r2SCAN predicts that kesterite-type Cu₂ZnGeTe₄ (-2% uniaxial strain parallel to [100]) (remark: without LO-TO splitting) has a top optical phonon of 216 cm⁻¹.
r2SCAN gives GaAlBP₃ in C222₁ (remark: without LO-TO splitting) a top optical phonon of 654 cm⁻¹.
HSEsol gives TaCo in Pm-3m (on the lattice of VCo) (remark: without LO-TO splitting) a top optical phonon of 285 cm⁻¹.
PBEsol gives AgAlSeTe in I2₁2₁2₁ (remark: without LO-TO splitting) a top optical phonon of 338 cm⁻¹.
When ZnGa2O4 (Fd-3m) is measured, the highest zone-centre phonon is 706 cm⁻¹ (powder, Raman). PBEsol predicts that ZnGa₂O₄ in Imma (remark: without LO-TO splitting) has a top optical phonon of 696 cm⁻¹.
MACE-MPA-0 (machine-learned potential) gives RuPt in P4/mmm (on the lattice of CoPt) (remark: without LO-TO splitting) a top optical phonon of 241 cm⁻¹.
MACE-MPA-0 (machine-learned potential) gives TiAlSe in P4/nmm (in the unit cell of ZrAlSe) (remark: without LO-TO splitting) a top optical phonon of 359 cm⁻¹.
PBEsol gives MgCd₂Zn₅O₈ in P3m1 (remark: without LO-TO splitting) a top optical phonon of 589 cm⁻¹.